Simulation summary

At the r2SCAN level, Sb(PO4)F2 (space group P4/n) shows a density of 3.22 g/cm³, an energy above competing phases of -22 meV/atom and a cohesive energy of 4.53 eV/atom.
At the r2SCAN level, PdPt5Sn2 (space group I4mm) (plane: (1 0 3), along: 3 0 -1) shows an ideal shear strength of 3.9 GPa and a shear strain at the peak stress of 12 %.
According to r2SCAN, ErBiO3 (space group Pnma) (remark: 4f levels left out) has a calculated band gap of 2.36 eV.
At the PBEsol level, α-zinc borate phosphate shows a calculated band gap of 3.28 eV.
According to r²SCAN+rVV10, LiBO2 (lithium metaborate) (space group I-42d) has a hole self-trapping energy of 0.87 eV and a depth of the self-trapped hole's level of 2.52 eV.
According to r2SCAN, LaCo3 (space group C2/m) has an energy of formation of 0.06 eV/atom.
At the r²SCAN+rVV10 level, the Ba3Ir4Ge4 (211) surface (space group I-43m) shows a surface energy of 1.15 J/m2.
According to PySCF (PBE0-D3), the (CH3)(SiH3)NH molecule on a silicon–germanium dimer of the (100) face of silicon has a binding energy of the intact molecule of 1.54 eV, a barrier to moving the hydrogen of 0.741 eV, a binding energy of the split molecule of 2.56 eV and an energy released on splitting of 1.02 eV.
According to an estimate of Eu²⁺'s light (r²SCAN+U ΔSCF and a learned potential's force constants), beta-strontium bromide (space group Fm-3m) has an estimated Stokes shift of Eu²⁺ of 0.11 eV and an estimated width of Eu²⁺'s emission band at 300 K of 127 meV.
At the r2SCAN level, Zr2TlN (space group R-3m) shows an energy of formation of -1.09 eV/atom.
At the VASP (RPBE) level, Pt/Pd/Ru(0001) under −1.2% strain shows a d-band centre of -2.16 eV, a lowest exchange energy with the second layer of -0.03 eV, a height of OH above the scaling line of 0.34 eV, an overpotential of oxygen reduction of 0.435 V and an overpotential of hydrogen evolution of 0.00 V.
According to VASP (PBEsol with hybrid band edges), Si, doped with 10^15.3 cm⁻³ Tl, grown at 1100 °C has a log10 of the holes per cm³ of 15.27, an acceptor level of 0.143 eV, a log10 of the compensating charge per cm³ of 12.22 and a supersaturation of 0.231 eV.
According to our DFT code (r²SCAN), the Ca/3-layer ZnS/Si(110) heterostructure has an electron barrier of 0.340 eV.
According to our DFT code (r²SCAN), a 4H-SiC crystal grown in hydrogen (10^−3.5 bar, 1875 °C, anion share 1) with Al incorporated at 10^18.4 cm⁻³ (remark: hydrogen from H2 or its compound with the anion, whichever gives it the lower chemical potential) has a log10 of the holes per cm³ of 17.75, an acceptor level of 0.160 eV, a log10 of the compensating charge per cm³ of 12.41 and a supersaturation of -1.47 eV.
At the r2SCAN level, NaTlF4 (space group P4/mmm) shows a net moment of 0.00 μB/atom.
At the r2SCAN level, MgZnO2 (space group R-3m) shows a calculated least direct gap of 3.72 eV. Experimentally, MgZnO2 (alloy, P63mc) has a band gap of 4.5 eV (film).
At the r2SCAN level, RaSrNi2Si2 (space group Pcca) shows a volume of 23.8 Å³/atom.
At the HSE06 level, CuNbO3 (space group C2/m) shows a calculated band gap of 2.21 eV. When it is measured, the band gap is 2.0 eV.
At the r2SCAN level, H_{i} in LuU2Zr2C5 (space group R-3m) shows a binding energy of one added H atom of -0.13 eV, a volume that one added H atom takes up of -0.2 Å³ and a change of the cell's net moment with one H atom added of 1.04 μB.
At the r²SCAN+rVV10 level, RbSnBrCl2 (space group Pnma) shows a density of 3.89 g/cm³, an energy above competing phases of -6 meV/atom and a cohesive energy of 3.26 eV/atom.
At the PBE level, the (0001) surface of Y2In (space group P63/mmc) shows a surface energy of 1.07 J/m2.
At the r2SCAN level, IrPtSi3 (space group P-3m1) shows an energy of formation of -0.56 eV/atom.
At the r²SCAN+rVV10 level, RhTlGe (space group P4/nmm) (no spin) shows a density of 9.32 g/cm³, a cohesive energy of 4.28 eV/atom and a states at Fermi level of 0.30 per eV per atom.
According to r²SCAN+rVV10, Th2Co2Bi (space group Pmmn) has an energy of formation of -0.20 eV/atom.
According to our DFT code (PBE), Ir Σ5(310) with Ta has a segregation energy of -0.630 eV per solute, an embrittling potency of -0.572 eV per solute, a segregation energy of the least bound solute of -0.630 eV and a boundary expansion of 1.02 Å.
According to our DFT code (r²SCAN), InP grown at 800 °C (anion share 0.55) with Zn at a doping level of 10^17.1 cm⁻³ has a log10 of the holes per cm³ of 17.08, an acceptor level of 0.0331 eV, a log10 of the solubility per cm³ of 19.46 and a supersaturation of -0.823 eV.
According to VASP (LAK), Al4AsSb3 grown cation-first on InAs that is strained by +0% (remark: positive if it keeps its carrier in the second material) has a valence band offset of -0.120 eV and a conduction band offset of 0.729 eV.
At the r²SCAN+rVV10 level, matlockite-type strontium fluorobromide (space group P4/nmm) shows a volume of 21.5 Å³/atom.
At the HSE06 level, Hf2N2S (space group P-3m1) shows a calculated band gap of 1.77 eV.
According to r2SCAN, Pr5Pt3 (space group P63/mcm) has an energy of formation of -0.93 eV/atom.
According to HSE06, cubic BAs (space group F-43m) has a calculated least direct gap of 4.11 eV. Experimentally, it has a smallest direct gap of 4.12 eV (zinc blende, 300 K, spectroscopic ellipsometry).
According to r2SCAN, Ba2PtO (space group P63/mmc) has an energy of formation of -1.66 eV/atom.